Simulation summary

CsSe3S3 (C2/c, no. 15); r2SCAN+rVV10; volume 31.0 Å³/atom
cubic double perovskite Ba2HoTaO6; hybrid DFT (HSE06); volume 15.0 Å³/atom
Sc3C2 (P2/m, no. 10); DFT (r2SCAN); volume 15.9 Å³/atom
Ti2OsO6 (P-421m); DFT (r2SCAN); volume 10.6 Å³/atom
crichtonite-type BaMn3Ti18O38; r2SCAN+U; volume 11.0 Å³/atom; vs experiment: volume 10.95 Å³/atom (diffraction)
LiLa2AsO6 (R-3, no. 148); hybrid DFT (HSE06); volume 11.4 Å³/atom
CaCO3 (Cmcm, no. 63); DFT (r2SCAN); volume 12.6 Å³/atom; vs experiment: CaCO3 (R-3c): volume 12.27 Å³/atom (diffraction)
TcBr3 (Pmmn, no. 59); r2SCAN+rVV10; volume 27.3 Å³/atom; vs experiment: volume 26.39 Å³/atom (149 K, diffraction)
Cd3(BO3)2 (P-1, no. 2); DFT (r2SCAN); volume 12.2 Å³/atom; vs experiment: Cd3(BO3)2 (Pnnm): volume 11.70 Å³/atom (290 K, diffraction)
PdCu3Ga2 (P-3m1, no. 164); DFT (r2SCAN); volume 13.0 Å³/atom
Au (P4_132, no. 213); DFT (r2SCAN); volume 18.1 Å³/atom; vs experiment: Au (Fm-3m): volume 16.96 Å³/atom (diffraction)
Al2Hf4N3 (P-3m1, no. 164); DFT (r2SCAN); volume 14.2 Å³/atom
GeMoAs23Te24Se23 (P1); r2SCAN+rVV10; volume 29.0 Å³/atom
K2Na2Bi2Si2O7(CO3)2 (C2, no. 5); r2SCANh; volume 13.6 Å³/atom
Ta2V4O15 (P4/n, no. 85); DFT (r2SCAN); volume 12.7 Å³/atom
ordered Cs0.5Rb0.5LaThTiO6 (P4mm, no. 99); DFT (r2SCAN); volume 15.7 Å³/atom
Y2NiGa (Amm2); DFT-PBEsol; volume 21.2 Å³/atom
NaTa2Sb (P4/nmm, no. 129); r2SCAN+rVV10; volume 22.8 Å³/atom
Ir5Si11 (Im-3m, no. 229); DFT (r2SCAN); volume 15.3 Å³/atom
BaLaHf2N4 (P4mm, no. 99); DFT (r2SCAN); volume 17.0 Å³/atom
PbSiC2 (P-4m2, no. 115); DFT (r2SCAN); volume 13.8 Å³/atom
Rb2SrSnO4 (I-4, no. 82); hybrid DFT (HSE06); volume 22.2 Å³/atom
KTaP2 (I-42d); DFT (r2SCAN); volume 30.9 Å³/atom
TaOsIr (Pnma); DFT (r2SCAN); volume 15.5 Å³/atom